{"formula": "zinc-blende ZnS", "case": "-2.4% uniaxial strain along [110]", "experimental value": "unstrained ZnS (F-43m): static permittivity 8.9 (300 K, oscillator fit to infrared reflectivity)", "xc": "DFT-PBE", "static k value": 9.3}
{"formula": "B₄N₃P", "sg": "P-43m, cubic", "xc": "DFT-PBEsol", "static k value": 8.4}
{"formula": "sinoite (Si₂N₂O)", "case": "+2.4% biaxial strain in the (010) plane", "experimental value": "unstrained Si2N2O (orthorhombic, Cmc21): static permittivity 6.1 (ceramic, sintered with Li2O additive)", "xc": "DFT-PBEsol", "static k value": 6.3}
{"formula": "InGaCdO4", "sg": "R3m", "case": "on the lattice of InGaZnO4", "xc": "DFT-PBE", "remark": "doubtful", "static k value": 10.6}
{"formula": "Al₃P₂As", "sg": "P3m1, trigonal", "case": "-1% uniaxial strain along [0001]", "xc": "DFT-PBEsol", "static k value": 10.8}
{"formula": "TiO₂", "sg": "Pbcn, orthorhombic", "case": "on the lattice of GeO2", "experimental value": "unstrained TiO2 (rutile, P42/mnm): static permittivity 173 (single crystal, along the principal crystal axis)", "xc": "DFT-PBEsol", "static k value": 44.0}
{"formula": "scheelite-type NaO4I", "sg": "I41/a", "case": "+3% biaxial strain in the (001) plane, other dimensions held", "experimental value": "unstrained NaO4I (scheelite structure, I41/a): static permittivity 6.3 (polycrystal, 298 K)", "xc": "DFT-PBE", "static k value": 12.4}
{"formula": "SnHfO₄", "sg": "P-42₁m, tetragonal", "xc": "DFT-PBE", "static k value": 18.9}
{"formula": "PbAg₂AsI", "sg": "P3m1, trigonal", "xc": "DFT-PBEsol", "remark": "doubtful", "static k value": 34.1}
{"formula": "ordered In₀.₅Sc₀.₅N", "sg": "P3m1, trigonal", "xc": "DFT-r2SCAN", "static k value": 12.9}
{"formula": "Al₂O₃", "sg": "Pnnm, orthorhombic", "case": "at 8 GPa", "experimental value": "Al2O3 (α, R-3c) at ambient pressure: static permittivity 9.7", "xc": "DFT-PBE", "static k value": 9.7}
{"formula": "hexagonal GaN", "experimental value": "static permittivity 8.9 (wurtzite)", "xc": "DFT-PBE", "static k value": 10.8}
{"formula": "wurtzite ZnO", "sg": "P6₃mc, hexagonal", "experimental value": "static permittivity 8.5 (300 K)", "xc": "DFT-PBE", "remark": "doubtful", "static k value": 11.2}
{"formula": "ordered Rb₀.₅K₀.₅Cl", "sg": "P4/mmm, tetragonal", "case": "-2.4% uniaxial strain along [001]", "xc": "DFT-PBE", "static k value": 8.8}
{"formula": "ordered Ge₀.₅Si₀.₅O₂", "sg": "Cmmm, orthorhombic", "case": "on the lattice of TiSiO4", "xc": "DFT-PBEsol", "static k value": 15.7}
{"formula": "matlockite-type BaFI", "case": "-2.25% uniaxial strain along [110]", "experimental value": "unstrained BaFI (P4/nmm): static permittivity 8.8", "xc": "DFT-PBE", "static k value": 9.0}
{"formula": "wurtzite BeO", "sg": "P6₃mc, hexagonal", "case": "-1.6% uniaxial strain along [0001]", "experimental value": "unstrained BeO (P63mc): static permittivity 6.4 (ceramic, 298 K)", "xc": "DFT-PBEsol", "static k value": 7.0}
{"formula": "CaSeO₄", "sg": "Cmcm, orthorhombic", "xc": "DFT-PBEsol", "static k value": 8.1}
{"formula": "Mg2GeO4", "sg": "P-3m1", "xc": "DFT-PBE", "static k value": 9.0}
{"formula": "low cristobalite (SiO₂)", "case": "at 4 GPa", "experimental value": "SiO2 (cristobalite, P41212) at ambient pressure: static permittivity 3.81 (ceramic, microwave frequency)", "xc": "DFT-PBEsol", "static k value": 4.6}
{"formula": "GaAlP2", "sg": "P-4m2", "case": "+0.8% uniaxial strain along [100]", "xc": "DFT-PBE", "static k value": 11.7}
{"formula": "B3 AlAs", "case": "+4.5% uniaxial strain along [001]", "experimental value": "unstrained AlAs (zincblende, F-43m): static permittivity 10.1 (300 K)", "xc": "DFT-PBE", "static k value": 12.0}
{"formula": "ordered Mg₀.₇₅Hg₀.₂₅O", "sg": "Cmmm, orthorhombic", "xc": "DFT-PBE", "remark": "doubtful", "static k value": 23.7}
{"formula": "CdI2-type MgBr2", "sg": "P-3m1", "xc": "PBE+D3(BJ)", "static k value": 6.2}
{"formula": "CuBaSF", "sg": "P4/nmm, tetragonal", "case": "on the lattice of BaCuSeF", "xc": "DFT (LDA)", "static k value": 17.0}
{"formula": "LiCaN", "sg": "Pnma", "case": "+2% biaxial strain in the (001) plane, other dimensions held", "xc": "DFT-PBEsol", "static k value": 13.7}
{"formula": "AlN", "sg": "P6₃/mmc, hexagonal", "experimental value": "AlN (phase not stated): static permittivity 8.5 (ceramic, solid-phase sintered)", "xc": "DFT-PBE", "static k value": 19.4}
{"formula": "rutile HfO₂", "case": "+2% uniaxial strain along [110]", "experimental value": "unstrained HfO2 (phase not stated): static permittivity 25 (bulk value)", "xc": "DFT-PBEsol", "static k value": 28.2}
{"formula": "SnLi₂F₆", "sg": "P-31m, trigonal", "case": "+0.5% uniaxial strain along [11-20]", "xc": "DFT-PBE", "static k value": 8.0}
{"formula": "Ti₂SrBaO₆", "sg": "Cm, monoclinic", "case": "+4.5% biaxial strain in the (001) plane, other dimensions held", "experimental value": "unstrained Ba0.5Sr0.5TiO3 (alloy, cubic, Pm-3m): static permittivity 1182 (ceramic, 298 K, at 1 kHz, submicron grains)", "xc": "DFT-r2SCAN", "static k value": 337.9}
{"formula": "15R-SiC", "case": "-1.2% biaxial strain in the (0001) plane", "experimental value": "unstrained SiC (15R, R3m): static permittivity 9.66 (in the basal plane, 300 K)", "xc": "DFT-PBEsol", "static k value": 10.5}
{"formula": "spinel CdY₂S₄", "sg": "Fd-3m, cubic", "case": "-3% biaxial strain in the (001) plane", "xc": "DFT-PBEsol", "remark": "doubtful", "static k value": 14.4}